First-principles data

DFT-PBE run on tetragonal Y4Pd4AlBi in No. 83, uniaxial strain ε = -1.5% along [100] finished: lattice constant c = 3.910 Å, mass density = 7.573 g/cc, average nearest-neighbor distance = 2.840 Å, shortest Y–X distance (X in the first shell) = 2.860 Å, maximum first-shell bond length around yttrium = 3.455 Å, average transverse strain = 0.524 %
DFT-PBE run on chalcopyrite copper aluminum disulfide, uniaxial strain ε = +1.5% along [100] finished: lattice constant c = 10.51 Å, mass density = 3.384 g/cc, average nearest-neighbor distance = 2.298 Å, shortest Al–X distance (X in the first shell) = 2.286 Å, maximum first-shell bond length around aluminum = 2.287 Å, average transverse strain = -0.545 % [observed: unstrained CuAlS2 (chalcopyrite, I-42d): a = 5.323, c = 10.44 Å (298 K), density = 3.47 g/cm³]
DFT-PBEsol run on Ca2TiSnO6 in P4mm (remark: doubtful) finished: lattice constant c = 8.212 Å
DFT (r2SCAN) run on TaP in I41md, -0.8% uniaxial strain along [100] finished: lattice constant c = 11.44 Å, mass density = 11.20 g/cc, average nearest-neighbor distance = 2.524 Å, shortest Ta–X distance (X in the first shell) = 2.521 Å, maximum first-shell bond length around tantalum = 2.531 Å, average transverse strain = 0.250 % [observed: unstrained TaP (NbAs type, I41md): a = 3.319, c = 11.341 Å; unstrained TaP (tetragonal, I41md): density = 11.15 g/cm³ (theoretical density)]
DFT-PBEsol run on tetragonal lutetium niobate in No. 115, under an applied pressure of 20 GPa (remark: doubtful) finished: lattice constant c = 5.029 Å
DFT-PBEsol run on Cu2AuIn2 in P3m1, -2% biaxial strain in the (10-10) plane finished: lattice constant c = 5.175 Å, mass density = 10.69 g/cc, average nearest-neighbor distance = 2.561 Å, shortest In–X distance (X in the first shell) = 2.539 Å, maximum first-shell bond length around indium = 3.030 Å, (10-10) out-of-plane strain = 2.397 %
DFT (LDA) run on rhombohedral In3AlO6 in No. 146, (10-10) plane strained biaxially by -1% finished: lattice constant c = 13.79 Å, mass density = 6.968 g/cc, average nearest-neighbor distance = 1.969 Å, shortest O–X distance (X in the first shell) = 1.886 Å, maximum first-shell bond length around oxygen = 2.262 Å, (10-10) out-of-plane strain = 0.876 %
DFT-PBE run on rhombohedral Co3PtGeSi3 in No. 146, (11-20) plane strained biaxially by +0.75% finished: lattice constant c = 8.155 Å, mass density = 8.929 g/cc, average nearest-neighbor distance = 2.382 Å, shortest Si–X distance (X in the first shell) = 2.363 Å, maximum first-shell bond length around silicon = 3.036 Å, (11-20) out-of-plane strain = -0.718 %
DFT-PBEsol run on wurtzite indium nitride, (10-10) plane strained biaxially by +1.5% finished: lattice constant c = 5.802 Å, mass density = 6.790 g/cc, average nearest-neighbor distance = 2.165 Å, shortest In–X distance (X in the first shell) = 2.165 Å, maximum first-shell bond length around indium = 2.181 Å, (10-10) out-of-plane strain = -1.335 % [observed: unstrained InN (P63mc): density = 7 g/cm³; unstrained InN (hexagonal, P63mc): a = 3.54, c = 5.704 Å]
DFT-PBEsol run on CoNiSi4 in R-3m, +0.5% biaxial strain in the (10-10) plane finished: lattice constant c = 18.58 Å, mass density = 5.003 g/cc, average nearest-neighbor distance = 2.294 Å, shortest Co–X distance (X in the first shell) = 2.283 Å, maximum first-shell bond length around cobalt = 2.303 Å, (10-10) out-of-plane strain = -0.416 %
DFT-PBE run on rhombohedral In2GaAlSb4 in No. 160, uniaxial strain ε = -1% along [11-20] finished: lattice constant c = 44.66 Å, mass density = 5.100 g/cc, average nearest-neighbor distance = 2.737 Å, shortest Sb–X distance (X in the first shell) = 2.692 Å, maximum first-shell bond length around antimony = 2.870 Å
DFT-PBEsol run on tetragonal Mn3Cu3ZnAl5 in No. 99, uniaxial strain ε = +0.8% along [100] finished: lattice constant c = 19.68 Å, mass density = 6.041 g/cc, average nearest-neighbor distance = 2.555 Å, shortest Mn–X distance (X in the first shell) = 2.543 Å, maximum first-shell bond length around manganese = 2.797 Å, average transverse strain = -0.297 %
DFT-PBE run on rhombohedral CoCu in No. 166, uniaxial strain ε = -0.75% along [11-20] finished: lattice constant c = 12.73 Å, mass density = 8.918 g/cc, average nearest-neighbor distance = 2.478 Å, shortest Co–X distance (X in the first shell) = 2.478 Å, maximum first-shell bond length around cobalt = 2.565 Å, average transverse strain = 0.222 %
DFT-PBE run on tetragonal perovskite strontium hafnate, uniaxial strain ε = +2.25% along [100] finished: lattice constant c = 8.293 Å, mass density = 7.415 g/cc, average nearest-neighbor distance = 2.198 Å, shortest Sr–X distance (X in the first shell) = 2.651 Å, maximum first-shell bond length around strontium = 2.954 Å, average transverse strain = -0.509 % [observed: unstrained SrHfO3 (perovskite): density = 7.74 g/cm³ (from unit-cell volume)]
DFT (r2SCAN) run on tetragonal CuBiOTe in No. 129, (100) plane strained biaxially by -1% finished: lattice constant c = 9.544 Å, mass density = 8.936 g/cc, average nearest-neighbor distance = 2.488 Å, shortest Te–X distance (X in the first shell) = 2.636 Å, maximum first-shell bond length around tellurium = 2.642 Å, (100) out-of-plane strain = 0.783 % [observed: unstrained CuBiOTe (P4/nmm): a = 4.035, c = 9.516 Å (polycrystal, X-ray diffraction)]
DFT (LDA) run on tetragonal Zr2GeSiO8 in No. 82, uniaxial strain ε = -3% along [100] finished: lattice constant c = 10.49 Å, mass density = 5.809 g/cc, average nearest-neighbor distance = 1.772 Å, shortest Zr–X distance (X in the first shell) = 2.080 Å, maximum first-shell bond length around zirconium = 2.315 Å, average transverse strain = 1.036 %
DFT-PBEsol run on tetragonal In3GaN2As2 in No. 115, (100) plane strained biaxially by -1% finished: lattice constant c = 21.74 Å, mass density = 6.230 g/cc, average nearest-neighbor distance = 2.262 Å, shortest N–X distance (X in the first shell) = 2.095 Å, maximum first-shell bond length around nitrogen = 2.225 Å, (100) out-of-plane strain = 1.271 %
DFT-PBE run on tetragonal NbZrO4 in No. 115, (100) plane strained biaxially by +1.5% finished: lattice constant c = 5.252 Å, mass density = 6.049 g/cc, average nearest-neighbor distance = 2.051 Å, shortest Nb–X distance (X in the first shell) = 2.026 Å, maximum first-shell bond length around niobium = 2.055 Å, (100) out-of-plane strain = -1.074 %
DFT-PBEsol run on tetragonal zirconium silicon telluride in No. 129 (remark: doubtful) finished: lattice constant c = 9.107 Å [observed: a = 3.692, c = 9.499 Å (diffraction)]
DFT-PBE run on FeNiO3 in R-3, -1% biaxial strain in the (10-10) plane finished: lattice constant c = 13.27 Å, mass density = 5.968 g/cc, average nearest-neighbor distance = 1.883 Å, shortest Fe–X distance (X in the first shell) = 1.863 Å, maximum first-shell bond length around iron = 1.933 Å, (10-10) out-of-plane strain = 0.878 %
DFT-PBE run on rhombohedral Ga5As4Sb in No. 160, (10-10) plane strained biaxially by -2% finished: lattice constant c = 49.64 Å, mass density = 5.263 g/cc, average nearest-neighbor distance = 2.473 Å, shortest As–X distance (X in the first shell) = 2.445 Å, maximum first-shell bond length around arsenic = 2.515 Å, (10-10) out-of-plane strain = 1.266 %
DFT-PBE run on rhombohedral Sc5N4P in No. 166, (11-20) plane strained biaxially by +1.5% finished: lattice constant c = 42.43 Å, mass density = 4.002 g/cc, average nearest-neighbor distance = 2.273 Å, shortest P–X distance (X in the first shell) = 2.680 Å, maximum first-shell bond length around phosphorus = 2.685 Å, (11-20) out-of-plane strain = -1.022 %
DFT-PBEsol run on tetragonal Ga2PAs in No. 115, (100) plane strained biaxially by +0.5% finished: lattice constant c = 11.13 Å, mass density = 4.739 g/cc, average nearest-neighbor distance = 2.399 Å, shortest As–X distance (X in the first shell) = 2.434 Å, maximum first-shell bond length around arsenic = 2.441 Å, (100) out-of-plane strain = -0.265 %
DFT-PBEsol run on anti-Ruddlesden–Popper Ba4As2O in I4/mmm, +2.4% biaxial strain in the (100) plane finished: lattice constant c = 17.54 Å, mass density = 5.030 g/cc, average nearest-neighbor distance = 2.932 Å, shortest O–X distance (X in the first shell) = 2.550 Å, maximum first-shell bond length around oxygen = 2.638 Å, (100) out-of-plane strain = -0.998 % [observed: unstrained Ba4As2O (I4/mmm): c = 17.336 Å]